Formula & Space group & System & measured & Theory & Remark & Result \\
\hline
Sn$_{3}$Pd$_{2}$RhYLa$_{2}$ & - & (010)-oriented film, t$_{film}$ ≈ 13 Å, surface ∥ parent {10-10}_hex & - & HSE06 & - & work function Φ 2.7 eV \\
tantalum molybdenum selenide (TaMo$_{4}$Se$_{10}$) & P1, No. 1 & - & - & HSE06+D3(BJ) & - & density of electronic states g(E) within roughly 0.4 eV on either side of the Fermi level 0.242 states/eV per atom \\
AlGa$_{4}$PSb$_{4}$ & Cm, No. 8 & - & - & PBEsol & - & density of electronic states g(E) within roughly 0.4 eV on either side of the Fermi level 0.053 states/eV per atom \\
lanthanum iron aluminum oxide (La$_{2}$FeAlO$_{6}$) & C2/m, No. 12 & germanium atom occupying an aluminum lattice site (GeAl), on 1 of 4 sublattice sites & - & r2SCAN & not the ground state & substitutional energy 4.3 eV \\
pyrochlore Mn$_{2}$Sc$_{2}$O$_{7}$ & - & cadmium atom occupying a scandium lattice site (CdSc), on 1 of 8 sublattice sites & - & PBEsol & - & net spin magnetisation per cell 23 μB; maximum local spin moment 2.540 μB \\
zirconium platinum germanide (ZrPtGe) & P6$_{3}$mc, No. 186 & - & - & r2SCAN+SOC & - & density of electronic states g(E) within roughly 0.4 eV on either side of the Fermi level 0.240 states/eV per atom \\
intermetallic CoNiCuAl & F$\bar{4}$3m, No. 216 & gallium atom occupying an aluminum lattice site (GaAl), on 1 of 8 sublattice sites & - & PBEsol & - & density of electronic states g(E) within roughly 0.4 eV on either side of the Fermi level 0.942 states/eV per atom \\
stibnite Sb$_{2}$S$_{3}$ & - & - & volume 24.41 Å³/atom (diffraction) & rev-vdW-DF2 & - & average volume per atom 24 Å3/atom \\
C54-TiSi$_{2}$ & - & - & - & M11-L & - & density of electronic states g(E) within roughly 0.4 eV on either side of the Fermi level 0.361 states/eV per atom \\
MgZrSb2 & P-3m1 & Cu substituting for Mg, 1 in 9 & - & vdW-DF-cx & - & density of electronic states g(E) within roughly 0.4 eV on either side of the Fermi level 0.360 states/eV per atom \\
TiHf$_{2}$Zr$_{3}$Ge$_{2}$P & Amm2, No. 38 & - & - & r2SCAN & - & mass per unit volume 8.473 g cm⁻³; average nearest-neighbor distance 2.693 Å; a-axis lattice constant 3.753 Å; unit-cell parameter b 12.47 Å; unit cell dimension c 7.160 Å; average distance between Ti and its 12 nearest neighbours 2.946 Å \\
kagome FeGe & - & niobium atom occupying a germanium lattice site (NbGe) (site 2 of 2), on 1 of 18 sublattice sites & - & PBEsol & - & density of electronic states g(E) within roughly 0.4 eV on either side of the Fermi level 0.834 states/eV per atom; DOS spin polarization near E$_{F}$ -52.07 %; net spin magnetisation per cell 21.07 μB; maximum local spin moment 1.469 μB \\
intermetallic MgNi$_{5}$ & - & (010)-oriented film, t ≈ 11 Å, outermost Ni atoms replaced with Pt & - & r2SCAN & doubtful & work function Φ 5.2 eV \\
B2 IrAl & Pm-3m & - & - & WC & - & density of electronic states g(E) within roughly 0.4 eV on either side of the Fermi level 0.382 states/eV per atom \\
intermetallic FeNi$_{2}$ & - & (001)-oriented film, t ≈ 9 Å, outermost Fe atoms replaced with Mn & - & r2SCAN & - & density of electronic states g(E) within roughly 0.2 eV on either side of the Fermi level 0.721 states/eV per atom; DOS spin polarization near E$_{F}$ -60.20 %; maximum local spin moment 4.068 μB \\
intermetallic Mg$_{2}$La$_{3}$In & C2/m, No. 12 & thallium atom occupying an indium lattice site (TlIn), on 1 of 4 sublattice sites & - & HSE06 & - & substitutional energy 0.2 eV \\
manganese germanide (Mn$_{3}$Ge$_{2}$) & R$\bar{3}$m, No. 166 & - & - & PBEsol & - & computed band gap 0.0 eV \\
SrMg2H6 & P-31m & - & - & PBEsol & - & c$_{33}$ 54.34 GPa; c$_{44}$ 24.43 GPa; ν$_{H}$ 0.270; longitudinal sound velocity v$_{l}$ (polycrystalline) 5.680 km s⁻¹; S-wave velocity of the polycrystalline material 3.188 km s⁻¹; elastic Debye temperature θ$_{D}$ 451.6 K \\
beta-AlNi & - & silicon atom occupying a nickel lattice site (SiNi), on 1 of 16 sublattice sites & - & r2SCAN & - & substitutional energy 2.2 eV \\
barium iridium oxide (Ba$_{2}$Ir$_{3}$O$_{9}$) & I23, No. 197 & iron atom occupying an iridium lattice site (FeIr), on 1 of 6 sublattice sites & - & r2SCAN & - & substitutional energy -1.4 eV \\
AgLiSO$_{4}$ & I$\bar{4}$, No. 82 & - & - & DD-r2SCANH & - & computed largest eigenvalue gap in the neighborhood of the Fermi level 6.930 eV; computed HOMO-LUMO gap 6.930 eV \\
palladium nickel aluminum phosphide (PdNi$_{4}$AlP) & P4/mmm, No. 123 & platinum atom occupying a palladium lattice site (PtPd), on 1 of 4 sublattice sites & - & SOGGA & - & density of electronic states g(E) within roughly 0.4 eV on either side of the Fermi level 0.302 states/eV per atom \\
intermetallic CuInSn$_{2}$ & P4/mmm, No. 123 & (110) face, 11.3 Å thick film & - & PBEsol & - & work function Φ 4.2 eV \\
A15 InNb$_{3}$ & - & titanium atom occupying an indium lattice site (TiIn), on 1 of 8 sublattice sites & - & HSE06 & - & density of electronic states g(E) within roughly 0.4 eV on either side of the Fermi level 0.925 states/eV per atom \\